r²SCAN+U predicts that Sr2TiRuO6 (space group No. 87) has an average volume per atom of 12.0 A^3/atom.
DFT-PBE predicts that EuHfO3 (space group No. 221) has a theoretical electronic band gap of 0.41 eV.
DFT-PBE predicts that GdZnSi (space group P-6m2) has a formation energy from the elements of -0.63 eV atom⁻¹.
DFT-r2SCAN gives Y2Rh3Si5 (space group No. 15) a ρ_calc of 6.40 g/cm3, an energy relative to competing phases of -25 meV atom⁻¹, a cohesive energy of the solid of 5.82 eV atom⁻¹ and a density of states at the Fermi energy of 0.38 per eV per atom.
r²SCAN+rVV10 predicts that Lu2SnTe4 (space group P2/c) has a theoretical minimum direct band gap of 1.40 eV.
DFT-r2SCAN gives RuGa2 (space group P6222) (no spin) an average volume per atom of 14.0 A^3/atom.
DFT-PBE gives BaAlSnBi (space group No. 139) a magnetic moment of 0.00 μ_B/atom.
r²SCAN+U+rVV10 gives K3Fe2Cl9 (space group No. 164) a maximum on-site magnetic moment of 3.96 μ_B, a magnetization of 0.00 T and an energy gain of the FM state over the most stable alternative spin configuration of -84 meV per magnetic atom.
DFT-r2SCAN gives L21 CuAuZn2 a ρ_calc of 11.49 g/cm3, an energy relative to competing phases of 15 meV atom⁻¹, a cohesive energy of the solid of 2.72 eV atom⁻¹ and a density of states at the Fermi energy of 0.23 per eV per atom.
DFT-HSE06 gives BiHg3O4I (space group No. 146) a theoretical minimum direct band gap of 2.66 eV.
DFT-r2SCAN predicts that HfCo3B2 (space group No. 166) has a ρ_calc of 10.52 g/cm3, a cohesive energy of the solid of 5.99 eV atom⁻¹ and a density of states at the Fermi energy of 0.314 per eV per atom.
DFT-r2SCAN gives YbIr2 (space group No. 227) an average volume per atom of 17.6 A^3/atom. In the lab, YbIr2 (Fd-3m) shows a volume of 17.37 Å³/atom (diffraction).